First-principles data

willemite-II Si3N4, +1.5% [001] uniaxial strain by DFT-PBE → calculated bandgap energy 4.0 eV; vs measured: unstrained Si3N4 (amorphous): band gap 5.0 eV (approximate value)
ordered Mg0.5Zn0.5O [C2/m] by mBJ → calculated bandgap energy 3.9 eV; vs measured: Mg0.5Zn0.5O (alloy): band gap 4.5 eV (film)
ordered LiTa0.5Nb0.5O3 [R3], +2.4% [11-20] uniaxial strain by HSE06@PBE → calculated bandgap energy 5.4 eV
Si4C3Ge [P3m1] by LAK → calculated bandgap energy 0.0 eV
Sc2Ge2Se5 [P-3m1] by B3LYP → calculated bandgap energy 1.8 eV
GaBNAs [P-6m2], using the AlBNAs cell parameters by PBE+D3(BJ) → calculated bandgap energy 0.0 eV
T1-phase NaNbO3 by HSE06@PBE → calculated bandgap energy 3.6 eV; vs measured: NaNbO3 (Pbcm): band gap 3.28 eV (approximate)
1T-ZrSe2, using the SnSe2 cell parameters by DFT-r2SCAN → calculated bandgap energy 0.5 eV; vs measured: unstrained ZrSe2 (1T, P-3m1): band gap 1.1 eV
LiBiGe2O6 [P4/mmm], 3 GPa by HSE06+D3(BJ) → calculated bandgap energy 2.4 eV
beta-H2CoO2, +1.6% equibiaxial strain in (0001) by optB88-vdW → calculated bandgap energy 0.0 eV
Pb3SnTi2O9 [Pm] by DFT-r2SCAN → calculated bandgap energy 2.6 eV
rock-salt LuBi [Fm-3m], +1.6% [111] uniaxial strain by WC → calculated bandgap energy 0.0 eV; vs measured: unstrained LuBi (Fm-3m): band gap 0 eV (metallic, no gap)
ordered Hf0.5Ti0.5O2 [Pmmm], shear strain of +6.75% between the [100] and [001] directions by DFT-HSE06 → calculated bandgap energy 3.3 eV; vs measured: Hf0.5Ti0.5O2 (orthorhombic, Pbcn): optical gap 3.42 eV (film, as deposited, indirect allowed transition, XPS Hf:Ti 0.48:0.52, optical absorption)
ordered Zr0.5Ti0.5O2 [P-4m2] by HSE03 → calculated bandgap energy 3.7 eV; vs measured: Zr0.5Ti0.5O2 (alloy, Pbcn): band gap 3.65 eV (diffuse reflectance at room temperature)
Sr2CaSn3O9 [P4/mmm], 4.5 GPa by DFT-HSE06 → calculated bandgap energy 3.6 eV
ScRh3Co3P4 [Pm], -3.6% [010] uniaxial strain by DFT-PBEsol → calculated bandgap energy 0.0 eV
NbSe2, two-dimensional (2D) nanosheet by PBE+rVV10L → calculated bandgap energy 0.0 eV
wurtzite BN, uniaxial [0001] strain of +2%, laterally clamped by GW (G₀W₀@LDA) → calculated bandgap energy 7.0 eV; vs measured: unstrained BN (phase not stated): band gap 6.4 eV (300 K, indirect)
ScGe [Cmcm], +1% equibiaxial strain in (100) by DFT-PBE → calculated bandgap energy 0.0 eV
Ta3Ag [P2/m] by DFT-PBEsol → calculated bandgap energy 0.0 eV
YSc2InN4 [Pmm2], +2% biaxial strain in the (001) plane by DFT-HSE06 → calculated bandgap energy 1.8 eV
WS2, two-dimensional (2D) nanosheet by DFT-PBEsol → calculated bandgap energy 1.9 eV
ordered Sc0.8Al0.2N [I4/mmm], +1% [100] uniaxial strain by DFT-PBE (remark: doubtful: the gap is so narrow that the bands may be crossed or inverted) → calculated bandgap energy 0.1 eV
ordered In0.25Ga0.25Al0.5N [P-42m], +1.6% [001] uniaxial strain by DFT (LDA) → calculated bandgap energy 1.9 eV